Computed values

Q: What does r²SCAN give for WCo3B4 (Pm)?
A: The volume is 8.5 Å³ per atom.

Task: estimate the r²SCAN result for cobalt sulfoantimonide (CoSbS) (R3m).
Answer: volume 18.9 Å³ per atom
When CoSbS (Pmn21) is measured, the volume is 17.15 Å³/atom (diffraction).

Task: estimate the r²SCAN result for ScTiGe (I4/mmm).
Answer: volume 18.7 Å³ per atom

Task: estimate the r²SCAN result for LaEr3S6 (P2_1/m).
Answer: volume 23.5 Å³ per atom